Calculated properties

Task: estimate the PBEsol result for NaCl-type HfC (ε<sub>biax</sub> = -0.5% in the (110) plane).
Answer: intrinsic resistivity at 300 K 13 uOhm cm
Measurements on unstrained HfC (rock salt, Fm-3m) find a resistivity of 45 μΩ cm.

Task: estimate the r2SCAN result for LaRh<sub>2</sub>B<sub>2</sub>C (space group #139) (lattice parameters set to LaNi<sub>2</sub>B<sub>2</sub>C values).
Answer: nearest-neighbor distance averaged over all atoms 1.884 Å and mean Rh-site bond distance (CN = 4) 2.131 Å

Task: estimate the r2SCAN result for HfNbTiN<sub>3</sub> (space group #107).
Answer: electronic density of states near the Fermi level (within about 0.2 eV) 0.316 states/eV per atom, free-carrier plasma energy averaged over all directions 7.099 eV, intraband plasma energy for polarisation parallel to the basal plane 8.594 eV, intraband plasma energy for polarisation parallel to the c axis 1.865 eV, ρ × λ (directional average) 8.133 10⁻¹⁶ Ω m² and in-plane ρ<sub>0</sub> × λ (⊥ c) 5.595 10⁻¹⁶ Ω m²

Q: What does AM05 give for Pt (space group #225)?
A: The V/N is 15 Å³/atom.
In the lab, it shows a volume of 15.09 Å³/atom (diffraction).

Q: What does r2SCAN give for WMoCGe (space group #156)?
A: The intrinsic resistivity at 300 K is 24 uOhm cm.

Task: estimate the PET-OMAD-S (machine-learned potential) result for Sr<sub>3</sub>PbTe<sub>4</sub> (space group #221).
Answer: V/N 35 Å³/atom

Task: estimate the HSEsol result for ScAlN<sub>2</sub> (space group #115) (+1.5% equibiaxial strain in (100), other strain components zero).
Answer: calculated lowest direct bandgap 4.170 eV

Q: What does PBEsol give for IrCu (space group P4/mmm)?
A: The electronic density of states near the Fermi level (within about 0.2 eV) is 1.498 states/eV per atom, the mean Fermi speed is 3.499 10⁵ m/s, the G<sub>Hill</sub> is 84.65 GPa, the Young's modulus (Voigt–Reuss–Hill average) is 229.2 GPa, the C11 is 404.6 GPa and the C12 is 205.8 GPa.

Q: What does PET-OMAD-S+D3(BJ) (machine-learned potential) give for cubic CdTe (space group #216)?
A: The lattice thermal conductivity (κ<sub>xx</sub> + κ<sub>yy</sub> + κ<sub>zz</sub>)/3 at room temperature is 6.076 W m-1 K-1 and the average lattice thermal conductivity of the isotopically pure crystal at room temperature is 6.227 W m-1 K-1.
Experimentally, it has a thermal conductivity of 7.5 W/(m K) (300 K).

Task: estimate the EAM (force field) result for Zr<sub>2</sub>Ag (space group #139) (ε<sub>biax</sub> = +0.75% in the (001) plane) (remark: doubtful: it relaxed to a cell whose proportions differ from the given one's by over 8%; without LO-TO splitting).
Answer: ω<sub>max</sub>(Γ) 178 cm^-1

Task: estimate the r2SCAN result for K<sub>2</sub>CaMgF<sub>6</sub> (space group #225).
Answer: volumetric mass density 2.903 g/cm³, nearest-neighbor distance averaged over all atoms 2.194 Å, a-axis length 8.373 Å, average distance between Mg and its 6 nearest neighbours 1.971 Å and average distance between Ca and its 6 nearest neighbours 2.215 Å

Task: estimate the PET-OMAD-S (machine-learned potential) result for ZnHg<sub>3</sub>Se<sub>4</sub> (space group #215).
Answer: transverse wave speed c<sub>T</sub> in a polycrystalline solid 1.504 km s⁻¹ and Θ<sub>D</sub> (elastic) 167.8 K

Task: estimate the PBEsol result for Mg<sub>6</sub>BiAs<sub>3</sub> (space group #8).
Answer: V/N 23 Å³/atom

Q: What does r2SCAN give for NbC (space group #194)?
A: The electronic density of states near the Fermi level (within about 0.2 eV) is 0.416 states/eV per atom, the G<sub>Hill</sub> is 134.5 GPa, the Young's modulus (Voigt–Reuss–Hill average) is 352.2 GPa, the C11 is 565.0 GPa, the C12 is 179.8 GPa and the C13 is 169.8 GPa.
When NbC (Fm-3m) is measured, the Young's modulus is 580 GPa. When NbC (cubic, Fm-3m) is measured, the shear modulus is 200 GPa (293 K).

Task: estimate the vdW-DF-cx result for MoSi2-type Ti<sub>2</sub>Pd (space group #139) (ε<sub>biax</sub> = -1.5% in the (001) plane).
Answer: electronic density of states near the Fermi level (within about 0.2 eV) 0.661 states/eV per atom and mean Fermi speed 3.971 10⁵ m/s

Q: What does HSE06@PBE give for antifluorite Na<sub>2</sub>Se (+2% equibiaxial strain in (110), other strain components zero)?
A: The calculated E<sub>gap</sub> is 2.8 eV.